Measurements on In2Te3 (sphalerite, F-43m) at ambient pressure find a density of 5.8 g/cm³ (high-temperature form). Measurements on In2Te3 (tetradymite type, R-3m) find a = 4.27, c = 29.65 Å (high-pressure phase). Calculations on Bi2Te3-type In<sub>2</sub>Te<sub>3</sub> (under an applied pressure of 2 GPa) with r2SCAN+D3(BJ) yield a cell length a of 4.225 Å, a unit-cell edge length c of 28.45 Å, a theoretical density of 6.935 g/cc, a mean distance to the closest neighbouring atom of 2.910 Å, a shortest In–neighbor distance in the first coordination shell of 2.862 Å and a distance from In to its farthest first-shell neighbor of 3.101 Å. With PBE+U, we obtain for Nd<sub>2</sub>MnGaO<sub>6</sub> (P2<sub>1</sub>/c) a cell length a of 5.455 Å, a b lattice parameter of 5.842 Å, a unit-cell edge length c of 9.414 Å and an angle between the a and c axes of the conventional cell of 125.0 deg. With DFT (r2SCAN), we obtain for Zr2Co2Li (Immm) (-2% uniaxial strain along [010]) a cell length a of 4.121 Å, a b lattice parameter of 5.160 Å, a unit-cell edge length c of 7.285 Å, a theoretical density of 6.588 g/cc, a mean distance to the closest neighbouring atom of 2.418 Å and a shortest Zr–neighbor distance in the first coordination shell of 2.554 Å. With hybrid DFT (HSE06), we obtain for CuAuBi<sub>2</sub>Te<sub>6</sub> (Cm) a cell length a of 19.91 Å, a b lattice parameter of 4.517 Å, a unit-cell edge length c of 7.439 Å, a theoretical density of 7.168 g/cc, a mean distance to the closest neighbouring atom of 2.750 Å and an angle between the a and c axes of the conventional cell of 90.04 deg. In experiments on unstrained PbSnS2 (teallite, Pnma), the density is 6.4 g/cm³. With r2SCAN+rVV10, we obtain for PbSnS<sub>2</sub> (Amm2) (-1% biaxial strain parallel to (001)) a cell length a of 4.105 Å, a b lattice parameter of 4.060 Å, a unit-cell edge length c of 11.71 Å, a theoretical density of 6.637 g/cc, a mean distance to the closest neighbouring atom of 2.645 Å and a shortest S–neighbor distance in the first coordination shell of 2.526 Å. Calculations on MgCdHg2Se4 (I-42m) (+2% biaxial strain in the (110) plane) with hybrid DFT (HSE06) yield a cell length a of 6.134 Å, a unit-cell edge length c of 12.42 Å, a theoretical density of 6.073 g/cc, a mean distance to the closest neighbouring atom of 2.632 Å, a shortest Hg–neighbor distance in the first coordination shell of 2.689 Å and a distance from Hg to its farthest first-shell neighbor of 2.698 Å. With DFT-PBEsol, we obtain for AgCo<sub>4</sub> (I4/m) (-3% biaxial strain parallel to (001)) a cell length a of 5.503 Å, a unit-cell edge length c of 3.757 Å, a theoretical density of 10.03 g/cc, a mean distance to the closest neighbouring atom of 2.371 Å, a shortest Ag–neighbor distance in the first coordination shell of 2.537 Å and a distance from Ag to its farthest first-shell neighbor of 2.559 Å. Experimentally, Cr2N (P-31m) has a = 4.805, c = 4.479 Å (hexagonal close-packed, N superlattice, N-rich end of homogeneity range) and a density of 6.51 g/cm³ (X-ray density). Calculations on hexagonal Cr<sub>2</sub>N with DFT (r2SCAN) yield a cell length a of 4.741 Å, a unit-cell edge length c of 4.378 Å, a theoretical density of 6.898 g/cc and a mean distance to the closest neighbouring atom of 1.907 Å. Calculations on Cu2STe (R3m) with DFT (r2SCAN) yield a cell length a of 3.772 Å, a unit-cell edge length c of 60.27 Å, a theoretical density of 5.769 g/cc, a mean distance to the closest neighbouring atom of 2.322 Å, a shortest S–neighbor distance in the first coordination shell of 2.194 Å and a distance from S to its farthest first-shell neighbor of 2.278 Å. Calculations on LaFeIrSi<sub>2</sub> (F222) (I-4m2 configuration) with DFT (r2SCAN) yield a cell length a of 5.801 Å, a b lattice parameter of 5.803 Å, a unit-cell edge length c of 10.12 Å, a theoretical density of 8.637 g/cc and a mean distance to the closest neighbouring atom of 2.523 Å. With r2SCAN+D3(BJ), we obtain for CH<sub>3</sub>BrClF (Pnma) a cell length a of 9.234 Å, a b lattice parameter of 6.376 Å, a unit-cell edge length c of 6.764 Å, a theoretical density of 2.492 g/cc and a mean distance to the closest neighbouring atom of 1.416 Å. Calculations on Zr3Ti3CN2 (P31m) with DFT (r2SCAN) yield a cell length a of 5.475 Å, a unit-cell edge length c of 5.091 Å, a theoretical density of 5.746 g/cc and a mean distance to the closest neighbouring atom of 2.168 Å. Calculations on LaTaN<sub>2</sub>O (Fmmm) with hybrid DFT (HSE06) yield a cell length a of 7.887 Å, a b lattice parameter of 8.003 Å, a unit-cell edge length c of 8.243 Å, a theoretical density of 9.292 g/cc, a mean distance to the closest neighbouring atom of 2.140 Å and a shortest O–neighbor distance in the first coordination shell of 2.032 Å. With DFT (r2SCAN), we obtain for the palladium gold telluride Pd2AuTe6 (#162) a cell length a of 7.131 Å, a unit-cell edge length c of 5.186 Å, a theoretical density of 8.546 g/cc and a mean distance to the closest neighbouring atom of 2.741 Å. With DFT (r2SCAN), we obtain for Pd<sub>2</sub>Pb (P6<sub>3</sub>/mmc) (+1% biaxial strain parallel to (0001)) a cell length a of 4.706 Å, a unit-cell edge length c of 5.709 Å, a theoretical density of 12.74 g/cc, a mean distance to the closest neighbouring atom of 2.763 Å, a shortest Pd–neighbor distance in the first coordination shell of 2.717 Å and a distance from Pd to its farthest first-shell neighbor of 3.069 Å. In experiments on C6H4BrNO (P21), a = 6.436, b = 3.837, c = 12.878 Å (single crystal, 100 K, single-crystal diffraction, on the paper's own axes). Calculations on C<sub>6</sub>H<sub>4</sub>BrNO (P2<sub>1</sub>) (under an applied pressure of 3 GPa) with r2SCAN+D3(BJ) (remark: doubtful: this method may have relaxed the cell to another structure than the given one) yield a cell length a of 6.657 Å. Calculations on TaMoRuCo<sub>4</sub>Rh (Amm2) (+1.5% [100] uniaxial strain) with DFT (r2SCAN) yield a cell length a of 4.241 Å, a b lattice parameter of 5.232 Å, a unit-cell edge length c of 9.006 Å, a theoretical density of 11.91 g/cc, a mean distance to the closest neighbouring atom of 2.524 Å and a shortest Mo–neighbor distance in the first coordination shell of 2.534 Å. In experiments on Ba2SnO4 (I4/mmm), the density is 6.4 g/cm³ (nanostructure, experimental, nanocrystalline powder, hydrostatic in toluene). In experiments on unstrained Ba2SnO4 (K2MgF4 type, I4/mmm), a = 4.14, c = 13.295 Å. Calculations on K2NiF4-type Ba<sub>2</sub>SnO<sub>4</sub> (+1% [110] uniaxial strain) with hybrid DFT (HSE06) yield a cell length a of 4.171 Å, a unit-cell edge length c of 13.22 Å, a theoretical density of 6.602 g/cc, a mean distance to the closest neighbouring atom of 2.228 Å, a shortest Sn–neighbor distance in the first coordination shell of 2.057 Å and a distance from Sn to its farthest first-shell neighbor of 2.086 Å. Calculations on Pd<sub>8</sub>Sn<sub>2</sub>Bi (C2/m) (-1.6% [100] uniaxial strain) with DFT (r2SCAN) yield a cell length a of 14.56 Å, a b lattice parameter of 4.125 Å, a unit-cell edge length c of 6.508 Å, a theoretical density of 11.58 g/cc, a mean distance to the closest neighbouring atom of 2.681 Å and a shortest Sn–neighbor distance in the first coordination shell of 2.664 Å. With DFT (r2SCAN), we obtain for mu-Nb<sub>6</sub>Co<sub>7</sub> (R-3m) (under an applied pressure of 15 GPa) a cell length a of 4.768 Å, a unit-cell edge length c of 25.23 Å, a theoretical density of 9.729 g/cc, a mean distance to the closest neighbouring atom of 2.462 Å, a shortest Co–neighbor distance in the first coordination shell of 2.343 Å and a distance from Co to its farthest first-shell neighbor of 2.867 Å. Calculations on TiCuB (P-3m1) (-1.5% biaxial strain in the (0001) plane) with DFT (r2SCAN) yield a cell length a of 2.941 Å, a unit-cell edge length c of 9.109 Å, a theoretical density of 5.949 g/cc, a mean distance to the closest neighbouring atom of 2.167 Å, a shortest B–neighbor distance in the first coordination shell of 1.698 Å and a distance from B to its farthest first-shell neighbor of 1.698 Å. Calculations on Ag4Ge2S4TeSe (Cm) (-1% biaxial strain in the (001) plane) with DFT (r2SCAN) yield a cell length a of 7.105 Å, a b lattice parameter of 11.85 Å, a unit-cell edge length c of 6.872 Å, a theoretical density of 5.236 g/cc, a mean distance to the closest neighbouring atom of 2.352 Å and a shortest Ag–neighbor distance in the first coordination shell of 2.499 Å. With r2SCAN+D3(BJ), we obtain for C<sub>4</sub>H<sub>4</sub>TlI<sub>3</sub>N<sub>2</sub> (P-1) (-1.5% [010] uniaxial strain) a cell length a of 7.429 Å, a b lattice parameter of 9.371 Å, a unit-cell edge length c of 9.613 Å, a theoretical density of 3.836 g/cc, a mean distance to the closest neighbouring atom of 1.572 Å and a shortest N–neighbor distance in the first coordination shell of 1.330 Å. Calculations on GaVO<sub>4</sub> (Cmcm) (+1.5% [100] uniaxial strain) with hybrid DFT (HSE06) yield a cell length a of 5.652 Å, a b lattice parameter of 8.173 Å, a unit-cell edge length c of 6.037 Å, a theoretical density of 4.398 g/cc, a mean distance to the closest neighbouring atom of 1.743 Å and a shortest O–neighbor distance in the first coordination shell of 1.640 Å.